According to GFN1-xTB (tight binding), WMo3S8 (space group Imm2) (-0.5% biaxial strain in the (010) plane) (remark: doubtful: it relaxed to a cell whose proportions differ from the given one's by over 8%) has an average volume per atom of 17.4 Å³ per atom.
At the r²SCAN level, Ta2O5 (tantalum(V) oxide) (space group Pmm2) shows a calculated minimum direct band gap of 3.080 eV. As measured, Ta2O5 (Amm2) has a band gap of 4.0 eV (powder, diffuse reflectance).
At the PET-MAD-S 1.6 (machine-learned potential) level, W3MoO12 (space group Amm2) shows a softest optical mode frequency at q = 0 (negative if unstable) of -149.3 cm^-1.
At the MACE-MPA-0 (machine-learned potential) level, InGaAsSb (space group Cm) shows an E_f of -0.18 eV/atom.